First-principles data

C13H20Br2O5 (space group P1)
functional: r²SCAN+rVV10
volume: 9.4 Å³ per atom
measured: volume 9.97 Å³/atom (173 K, diffraction)

Sr5Ag2N (space group Fmmm)
functional: r²SCAN+rVV10
volume: 34.0 Å³ per atom

europium orthoniobate (EuNbO4) (space group I4_1/a)
functional: DFT (r2SCAN)
volume: 12.9 Å³ per atom

Ba3Ag3Al (space group C2/m)
functional: DFT (r2SCAN)
volume: 33.4 Å³ per atom